First-principles data

crystal & symmetry & system & functional & remark & result & lab value \\
\hline
CoCuAl₂(0 1 0) slab & Cmmm, no. 65 & t_film = 9.8 Å & GGA-PBE & doubtful: it includes the strain energy of another functional's geometry & surface formation energy 1.88 J/m^2 & - \\
rock-salt zirconium nitride & - & - & optB88-vdW & - & N(E) within ~0.2 eV of E_F 0.330 states/eV per atom; mean Fermi speed 10.24 10⁵ m/s & - \\
AuAg₉Bi₂ & Cmmm, no. 65 & - & PET-MAD-S 1.6 (machine-learned potential) & - & volume 19.4 Å³ per atom & - \\
Li4AgCuBi2 & R3m & neutral Ag-on-Cu antisite, 32-atom cell & GGA-PBE & doubtful & N(E) within ~0.4 eV of E_F 0.106 states/eV per atom & - \\
Ti₂Mo₂CN(1 0 0) slab & I-4m2, no. 119 & t_film = 6.4 Å & RPBE & - & N(E) within ~0.2 eV of E_F 0.835 states/eV per atom & - \\
SnSi₅Ge₆ & Pm, no. 6 & neutral silicon-on-germanium antisite (SiGe) (site 6 of 6), relative to the pure elements, supercell of 24 atoms & r2SCAN meta-GGA & - & defect formation energy 0.01 eV & - \\
Sr₂ZrTiO₆ & P4/mmm, no. 123 & - & DFT-LDA & - & computed bandgap 2.38 eV & - \\
SbSeI & Pnma & neutral I interstitial, 24-atom cell & r2SCAN+D3(BJ) & - & largest host-atom relaxation distance 1.654 Å & - \\
AgCd₂AlTe₄ & Pmm2, no. 25 & - & r2SCAN+D3(BJ)-ATM & - & N(E) within ~0.4 eV of E_F 0.020 states/eV per atom & - \\
TaNbN2 & Amm2 & (100) surface, 10.3 Å film & SCAN & - & vacuum work function 4.45 eV & - \\
beta-NaFeO2-type zinc germanium nitride(0 1 0) slab & - & t_film = 9.6 Å & GGA-PBE & doubtful: it includes the strain energy of another functional's geometry & surface formation energy 1.64 J/m^2 & - \\
Ti3Nb & I4/mmm & (100) surface, 6.0 Å film & GGA-PBE & - & N(E) within ~0.2 eV of E_F 1.718 states/eV per atom & - \\
InGa₂N₃(0 1 0) slab & Imm2, no. 44 & t_film = 15.0 Å & GGA-PBE & - & mean nearest-neighbour distance 1.976 Å; slab thickness between the outermost nuclei 13.62 Å; minimum distance between any two atoms 1.884 Å & - \\
C & C2/m & neutral H interstitial, 36-atom cell & DFT-LDA & - & net magnetic moment of the simulation cell (spin only) 1 μB; highest spin magnetic moment among all atomic sites 0.223 μB & - \\
Cd₃ZnSSe₃ & Cm, no. 8 & - & GGA-PBEsol & - & volume 25.6 Å³ per atom & - \\
wurtzite ZnS & P63mc & (10-10) surface, 6.7 Å film & GGA-PBEsol & - & computed bandgap 2.28 eV & bulk ZnS (2H, P63mc): band gap 3.91 eV (2 K, gap at Gamma) \\
LaI2 & I4/mmm & sheet, 1 layer & PBE+D3(BJ) & - & N(E) within ~0.2 eV of E_F 0.375 states/eV per atom & - \\
ordered Hf₀.₅Zr₀.₅O₂(1 1 0) slab & I4₁/a, no. 88 & t_film = 5.3 Å & GGA-PBE & - & E_vac − E_CBM 2.73 eV & - \\
zircon lutetium orthovanadate(1 1 0) slab & - & t_film = 7.5 Å & HSE06 hybrid DFT & - & computed bandgap 4.18 eV & bulk LuVO4 (I41/amd): band gap 3.76 eV (optical absorption) \\
Al₃GaSb₃Bi & Pmm2, no. 25 & - & PBE+D3(BJ) & - & directionally averaged hole effective mass (harmonic mean) 0.100 m_0 & - \\
Ta₂O₅ (tantala) & Cmmm, no. 65 & (1 1 0) surface, t_film = 7.4 Å & GGA-PBEsol & - & surface formation energy 0.67 J/m^2 & - \\
MgCd₄HgS₆ & Cm, no. 8 & - & SevenNet-0 (machine-learned potential) & - & elastic-constant Debye temperature T_D 204.5 K & - \\
ordered Mg₀.₅Cd₀.₅Se(1 1 0) slab & I-42d, no. 122 & t_film = 8.5 Å & r2SCAN meta-GGA & - & E_vac − E_CBM 3.77 eV & - \\
Al₅GaSb₆ & Cm, no. 8 & - & HSE06@PBE & - & computed direct gap E_g,dir 1.572 eV & - \\
ordered MgI₁.₂₅Br₀.₇₅ & Cm, no. 8 & isolated sheet, number of layers: 2 & r2SCAN+D3(BJ) & - & ionization potential 6.76 eV & - \\
TiSiC₂ & P3m1, no. 156 & substitutional nitrogen on the carbon site (NC) (site 6 of 6), 1 out of 24 & DFT-LDA & doubtful: it includes the strain energy of another functional's geometry & ΔE_sub -3.14 eV & - \\
YSc₂In₂N₅ & Imm2, no. 44 & - & r2SCAN meta-GGA & - & formation enthalpy -1.19 eV per atom & - \\
HfZrTiN₃(0 1 0) slab & Imm2, no. 44 & t_film = 4.5 Å & DFT-LDA & - & vacuum work function 2.48 eV & - \\
CaAgZn & C2/m & (001) surface, 15.9 Å film & PET-OMat-S (machine-learned potential) & - & surface formation energy 0.52 J/m^2 & - \\
Ru₂Ir & C2/m, no. 12 & - & PET-OMAD-S (machine-learned potential) & - & volume 13.5 Å³ per atom & - \\
Al6P2AsSb3 & Pmm2 & - & GGA-PBEsol & - & a 4.139 Å; length of lattice vector b 4.139 Å; unit cell dimension c 17.46 Å & - \\
orthorhombic NiGe & Pnma & (001) surface, 5.7 Å film & PET-OMat-S (machine-learned potential) & - & surface formation energy 1.18 J/m^2 & - \\